First-principles data

DD-RSH-CAM with spin-orbit coupling run on lithium selenogallate [Pna21] finished: calculated band gap = 3.82 eV [measured: band gap = 3.57 eV]
r2SCAN+rVV10 run on BaRuPdSb2 [I-4m2], spin-restricted finished: calculated band gap = 0.00 eV
HSE run on ZnSe7 [C2] finished: calculated band gap = 1.83 eV
DD-r2SCANH with spin-orbit coupling run on LaAcF6 [P-6m2] finished: calculated band gap = 11.81 eV
HSE run on CeTh2O6 [Immm] finished: calculated band gap = 3.49 eV
an optimally tuned hybrid with spin-orbit coupling run on ScGa3O6 [R3] finished: calculated band gap = 5.88 eV
r2SCAN+rVV10 run on diboron trisulfide [P-6c2] finished: calculated band gap = 2.19 eV [measured: B2S3 (phase not stated): band gap = 3.7 eV]
HSE run on ScIn3O6 [R3] finished: calculated band gap = 3.76 eV
r²SCAN run on NbTc [Fd-3m] finished: calculated band gap = 0.00 eV
HSE run on K3CuAu2As2 [C2/m] finished: calculated band gap = 1.38 eV
DD-RSH-CAM with spin-orbit coupling run on MgIn2SiP4 [I-42m] finished: calculated band gap = 2.47 eV
HSE run on phenakite-type LiAlGeO4 finished: calculated band gap = 5.97 eV
evGW0 run on CsTaSeF4 [Ama2] finished: calculated band gap = 3.86 eV
vdW-DF-cx run on tin(II) selenide [P21/m] finished: calculated band gap = 0.10 eV [measured: SnSe (orthorhombic distorted rock salt): band gap = 0.9 eV (300 K, indirect)]
GGA-PBE run on CaCuH3 [Pm-3m] finished: calculated band gap = 0.00 eV
an optimally tuned hybrid with spin-orbit coupling run on Pb2SeBr2 [P-3m1] finished: calculated band gap = 1.68 eV
HSE run on RbVMoO6 [P1] finished: calculated band gap = 3.62 eV
DD-r2SCANH with spin-orbit coupling run on HgAl2S4 [I-4] finished: calculated band gap = 3.70 eV
r2SCAN+D4 run on NbO2Cl2 [P-1] finished: calculated band gap = 1.34 eV
r2SCAN+rVV10 run on sodium beryllium fluoroborate [Cc] finished: calculated band gap = 5.69 eV
HSE run on NbTcO6 [R3] finished: calculated band gap = 2.69 eV
HSE run on NaMgP [P4/nmm] finished: calculated band gap = 2.47 eV
HSE run on Cs2KGaF6 [Fm-3m] finished: calculated band gap = 8.69 eV
PBE0 run on TlVO2F2 [P21] finished: calculated band gap = 4.17 eV
HSE run on Sr3PbS4 [I4/mmm] finished: calculated band gap = 2.35 eV
HSE run on monoclinic zirconium oxide [P21/c] finished: calculated band gap = 5.17 eV [measured: band gap = 5.3 eV]
DD-r2SCANH with spin-orbit coupling run on KInI2 [R-3m] finished: calculated band gap = 3.97 eV
HSE run on Mg2ZnAs2 [I-42d] finished: calculated band gap = 1.68 eV
HSE run on Ba2PtTiO6 [Fm-3m] finished: calculated band gap = 2.54 eV
r2SCAN+rVV10 run on SrBiSb [P21/m] finished: calculated band gap = 0.00 eV
HSE run on alpha-NaFeO2-type potassium bismuth sulfide finished: calculated band gap = 2.10 eV [measured: band gap = 1.55 eV (powder, diffuse reflectance)]
GGA-PBEsol run on NaTcO3 [Pm-3m] finished: calculated band gap = 0.00 eV